Computed values

With HSE06, we obtain for CsAuMgTe2 (cesium gold magnesium telluride) (Cmme, No. 67) (-1.5% biaxial strain parallel to (010)) a theoretical band gap of 2.92 eV.
Calculations on Hf3ZrCN3 (I4mm, No. 107) with PBEsol yield an elastic constant C33 of 580.9 GPa, an elastic constant C44 of 148.3 GPa, a Poisson's ratio (Hill average) of 0.227, a longitudinal speed of sound in a polycrystal of 6.522 km/s, a transverse speed of sound in a polycrystal of 3.878 km/s and an elastic Debye temperature of 562.7 K.
Calculations on CuAsS (P-3m1, No. 164) with LDA yield an energy of formation of -0.20 eV/atom. In experiments on CuAsS (Pnma), the formation enthalpy is -64.3 kJ/mol (at 298 K, by electromotive force measurements).
Calculations on the Hf-Cu-Cd compound HfCuCd (P4/nmm, No. 129) with PBEsol (remark: without LO-TO splitting) yield a top optical phonon of 199 cm-1.
With RPA@r²SCAN, we obtain for Ta2ZrCN2 (P3m1, No. 156) an energy of formation of -1.11 eV/atom.
Calculations on LaYTl2Te4 (P2/m) with PBEsol yield a hole mass (harmonic mean over directions) of 0.219 m_e, a shear modulus (Hill average) of 19.57 GPa, a Young's modulus (Hill average) of 49.27 GPa, a highest zone-centre vibration of the computed cell of 158.4 cm⁻¹, a Poisson's ratio (Hill average) of 0.259 and a longitudinal speed of sound in a polycrystal of 2.952 km/s.
Calculations on RbLiO (rubidium lithium oxide) (F-43m, No. 216) with r2SCAN (remark: doubtful) yield a hole mass (harmonic mean over directions) of 2.989 m_e.
Calculations on Rb5AuI4 (rubidium gold iodide) (I4/mmm, No. 139) (+1.5% biaxial strain parallel to (001)) with PBEsol yield a lowest optical phonon at the zone centre (negative if imaginary) of 13.10 cm⁻¹, a mean electronic relative permittivity of 2.973, a long-wavelength refractive index (mean over directions) of 1.724 and a birefringence (extraordinary less ordinary index) of 0.002.
With r²SCAN+D3(BJ), we obtain for AsTe2 (P21, No. 4) a density of 5.984 g/cm³, a mean distance to the nearest neighbour of 2.637 Å, a lattice constant a of 4.488 Å, a lattice constant b of 11.27 Å, a lattice constant c of 7.579 Å and a β of the conventional cell of 107.1 °.
Calculations on HfCoNiSi2 (hafnium cobalt nickel silicide) (I-4m2, No. 119) with PBEsol yield an elastic constant C13 of 161.9 GPa, an elastic constant C33 of 317.1 GPa, an elastic constant C44 of 108.2 GPa, a largest spin moment on one atom of 0.284 μB, a Poisson's ratio (Hill average) of 0.296 and a longitudinal speed of sound in a polycrystal of 5.853 km/s.
Calculations on Sc2FeCuCo4C2 (I4/mmm) with SevenNet-l3i5 (machine-learned potential) (remark: without LO-TO splitting) yield a top optical phonon of 626 cm-1.
Calculations on TiVGe2Si2 (F222, No. 22) (in the unit cell of TiNbGe2Si2) with r2SCAN yield an electron-phonon coupling constant λ of 0.291 and an electrons' mean free path at 300 K of 10.05 nm.
Calculations on KLi2As (potassium lithium arsenide) (R3m, No. 160) with LDA (remark: doubtful: the gap is so narrow that the bands may be inverted) yield a hole mass (harmonic mean over directions) of 0.494 m_e.
Calculations on the Mo-Pt compound MoPt2 (Immm, No. 71) (-1.6% biaxial strain parallel to (100)) with HISS yield a theoretical band gap of 0.00 eV.
Calculations on the W-Ru compound WRu (Cmmm, No. 65) (in the unit cell of TaRu) with r²SCAN-L yield a density of states within about 0.2 eV of the Fermi level of 0.508 states/eV per atom and a mean Fermi velocity of 4.059 10⁵ m/s.
Calculations on GaAl2B2P5 (R3m, No. 160) (in the unit cell of GaAl2B2As5) with CAM-B3LYP yield a theoretical band gap of 4.28 eV.
Calculations on NbWSe2Te2 (P3m1) with optB86b-vdW (remark: doubtful: it includes the strain energy of another functional's geometry) yield an energy of formation of -0.45 eV/atom.
Calculations on Sn3Se4Te2 (P-3m1, No. 164) (uniaxially strained by +1.6% along [11-20]) with r²SCAN+D3(BJ)+SOC yield a density of states within about 0.2 eV of the Fermi level of 0.144 states/eV per atom.
With LDA, we obtain for the W-Mo-Mn-Cr compound W3Mo6MnCr2 (Imm2, No. 44) (remark: doubtful: it includes the strain energy of another functional's geometry) an energy of formation of 0.08 eV/atom.
Calculations on YSeF (P4/nmm, No. 129) with LDA (remark: doubtful) yield a mean electronic relative permittivity of 7.411 and a long-wavelength refractive index (mean over directions) of 2.722.
Calculations on BaAg2SiS2Te2 (C2, No. 5) with HISS+SOC yield a theoretical band gap of 2.12 eV.
Calculations on Zr3S5Te (P3m1, No. 156) with rVV10 yield a volume of 24.4 Å³/atom.
Calculations on ordered In0.25Ga0.5Al0.25Sb (P3m1, No. 156) with PBE0 yield a theoretical smallest direct gap of 1.200 eV.
With HSE06, we obtain for TaRu3 (P63/mmc) a density of states within about 0.2 eV of the Fermi level of 0.724 states/eV per atom.
Calculations on AlB2-type CaSi2 with M06-SX yield a theoretical band gap of 0.00 eV. In experiments on CaSi2 (3-layer polytype, R-3m), the band gap is 0 eV (metallic, no gap).
With PBEsol, we obtain for YHOSe (P21/m, No. 11) (-3% biaxial strain parallel to (001)) a volume of 15.7 Å³/atom.
Calculations on ScLiO2 (scandium lithium oxide) (R-3m, No. 166) with RPA@r²SCAN yield an energy of formation of -3.11 eV/atom.
Calculations on SrGaAlS4 (strontium gallium aluminum sulfide) (P4/nbm, No. 125) with HSE06 yield a theoretical band gap of 3.72 eV.
Calculations on Ba3MgO (barium magnesium oxide) (Pm-3m, No. 221) (+2% (001) biaxial strain, out-of-plane dimension fixed) with SOGGA yield a lowest optical phonon at the zone centre (negative if imaginary) of -47.09 cm⁻¹.
Calculations on ordered TlCd0.5Zn0.5F3 (Fm-3m, No. 225) with MS2 yield a theoretical smallest direct gap of 4.003 eV.
Calculations on ZrWN (zirconium tungsten nitride) (P31m, No. 157) with PBEsol yield an energy of formation of -0.89 eV/atom.
With r²SCAN+SOC, we obtain for NbTa3 (Immm) (at 8 GPa) a volume of 17.3 Å³/atom.